DFT results

Rb2PoI6 (space group I4/m, No. 87) by optB86b-vdW -> theoretical band-gap energy 1.7 eV
Ti2ZrC (space group C2/m, No. 12) by DFT (r2SCAN) -> theoretical band-gap energy 0.0 eV
Na2LaTlI6 (space group R3, No. 146), at 3 GPa by hybrid DFT (HSE06) -> theoretical band-gap energy 3.6 eV
Ga3AlPAs3 (space group Pmm2), -1.5% biaxial strain in the (001) plane by DD-r2SCANH -> theoretical band-gap energy 1.9 eV
MgInAlSe4 (space group I-4, No. 82), +1.5% biaxial strain in the (110) plane, other dimensions held by DD-RSH-CAM -> theoretical band-gap energy 3.2 eV
ReNi5 (space group Cmmm) by hybrid DFT (HSE06) -> theoretical band-gap energy 0.0 eV
Pb2Hg2STe3 (space group R3m) by hybrid DFT (HSE06) -> theoretical band-gap energy 0.3 eV
TiVNb6 (space group P4/mmm, No. 123), on the lattice of TiVMo6 by HISS+SOC -> theoretical band-gap energy 0.0 eV
BaCaCu2P2 (space group P-3m1, No. 164) by DFT-PBEsol -> theoretical band-gap energy 0.0 eV
Ca4PbO5 (space group I4/m) by RS-DDH -> theoretical band-gap energy 4.2 eV
MgS (space group P4/nmm, No. 129) by rev-vdW-DF2 -> theoretical band-gap energy 2.5 eV
PbS (space group P21/m, No. 11), at 3 GPa by DFT (LDA) -> theoretical band-gap energy 0.2 eV [lab value: PbS (phase not stated): band gap 0.4 eV (298 K, depends on assumed effective masses, p-n junction measurements)]
ordered Hf0.75Zr0.25O2 (space group P-4m2, No. 115), -0.75% biaxial strain in the (100) plane by PBE0-1/3 -> theoretical band-gap energy 7.6 eV
Al2CO (space group P-4m2, No. 115) by HISS -> theoretical band-gap energy 2.5 eV
Ag2InAlSe4 (space group I-4, No. 82) by DD-RSH-CAM -> theoretical band-gap energy 2.0 eV
ScAgSe2 (space group R3m, No. 160), +3% uniaxial strain along [0001], other dimensions held by hybrid DFT (HSE06) -> theoretical band-gap energy 1.7 eV
NbP2 (space group C2/m, No. 12) by optB88-vdW -> theoretical band-gap energy 0.0 eV
ZrRhPdAu (space group Pmmm), -0.8% uniaxial strain along [010] by DFT (r2SCAN) -> theoretical band-gap energy 0.0 eV
NaAlVO4 (space group I-4) by HSEsol -> theoretical band-gap energy 2.5 eV
L12 Ni3Sn by revTPSS -> theoretical band-gap energy 0.0 eV [lab value: Ni3Sn (P63/mmc): band gap 0 eV (a metal, no gap)]
Al3PAsSb (space group C222, No. 21) by hybrid DFT (HSE06) -> theoretical band-gap energy 1.6 eV
HgSnCl6 (space group R-3, No. 148) by RS-DDH -> theoretical band-gap energy 3.2 eV
Sb2Se5 (space group Fdd2, No. 43) by DFT-PBEsol -> theoretical band-gap energy 1.2 eV
K2NiF4-type Rb2MgF4 (space group I4/mmm), +3% uniaxial strain along [100], other dimensions held by r2SCAN+D3(BJ) -> theoretical band-gap energy 7.2 eV
NaBaSF (space group P4/nmm, No. 129), +2.4% uniaxial strain along [001] by hybrid DFT (HSE06) -> theoretical band-gap energy 4.3 eV
ZrSn2S5Se (space group Cm, No. 8) by SCAN+rVV10 -> theoretical band-gap energy 0.7 eV
InGaZnO4 (space group R3m, No. 160), -1% biaxial strain in the (0001) plane by hybrid DFT (HSE06) -> theoretical band-gap energy 3.0 eV [lab value: unstrained InGaZnO4 (R-3m): band gap 3.27 eV (powder, optical gap)]
Cu4Hg2SiGeS8 (space group Pm, No. 6) by hybrid DFT (HSE06) -> theoretical band-gap energy 1.5 eV
MgCd3SeS3 (space group Amm2, No. 38) by hybrid DFT (HSE06) -> theoretical band-gap energy 2.1 eV
BiGaF6 (space group R-3, No. 148) by DFT (r2SCAN) (remark: doubtful: it relaxed to a cell whose proportions differ from the given one's by over 8%) -> theoretical band-gap energy 5.5 eV
TiS (space group P-6m2, No. 187), +2.25% shear strain between [1-100] and [0001] by DFT (r2SCAN) -> theoretical band-gap energy 0.0 eV
BeS (space group P-3m1, No. 164) by B3PW91 -> theoretical band-gap energy 4.9 eV [lab value: BeS (F-43m): band gap 5.5 eV]